Computed values

## O₆ScSr₂Ta (I4/m)
r²SCAN results
computed band gap: 3.98 eV

## CrLiO₄Si (Imma)
r²SCAN+U results
computed band gap: 3.60 eV

## AgBaP (P6₃/mmc)
HSE results
computed band gap: 0.75 eV

## CuFeF6 (R32)
GGA-PBE results
computed band gap: 0.59 eV

## LuZrOsZn (P4/nmm)
r²SCAN results
computed band gap: 0.00 eV

## Cd2ICl (P3m1)
HSE results
computed band gap: 2.43 eV

## LaNaO₆WZn (C2/m)
r²SCAN results
computed band gap: 3.51 eV

## CuFe₄P (P3̄m1)
r²SCAN results
computed band gap: 0.00 eV

## Cl₇GeLu (P3̄)
HSEsol results
computed band gap: 6.02 eV

## BaS₃Zr (Cmc2₁)
r²SCAN+rVV10 results
computed band gap: 0.24 eV
lab value: BaS3Zr (Pnma): band gap 1.78 eV (powder, diffuse reflectance)

## B₂HfO₆Zn (P3̄1c)
GGA-PBE results
computed band gap: 4.47 eV

## CoH₅Na₂ (P4/mmm)
GGA-PBE results
computed band gap: 0.28 eV

## AgCl₂Cs (P4/mbm)
HSE results
computed band gap: 3.48 eV
lab value: AgCl2Cs (Cmcm): optical gap 4.17 eV (powder, UV-vis spectrum)

## Li2ZnGeO4 (I-4)
HSE results
computed band gap: 5.01 eV

## Al₂F₉K₃ (R3m)
HSE results
computed band gap: 9.39 eV

## CrNaO₂ (I4̄)
HSE results
computed band gap: 2.28 eV

## ZnSbO2Cl (P21/m)
HSE06+D3 results
computed band gap: 3.92 eV

## Fe₅O₁₂Si₃ (R3̄c)
r²SCAN+U results
computed band gap: 1.73 eV

## AgCl₆Nb (R3)
vdW-DF-cx results
computed band gap: 1.51 eV

## Bi2FeAlO6 (C2/m)
GGA-PBEsol results
computed band gap: 0.43 eV

## delafossite CuScO2 (R-3m)
r²SCANh results
computed band gap: 3.28 eV
lab value: optical gap 3.88 eV (3-layer polytype, powder, UV-vis absorption spectra)

## BaCu2(BO3)2 (I4/mcm)
HSE results
computed band gap: 3.77 eV

## BeGeN2 (Pna21)
HSE results
computed band gap: 5.03 eV
lab value: BeGeN2 (Pmc21): band gap 4.9 eV (powder, diffuse reflectance)

## CsInBiSb (C2/m)
HSE results
computed band gap: 0.33 eV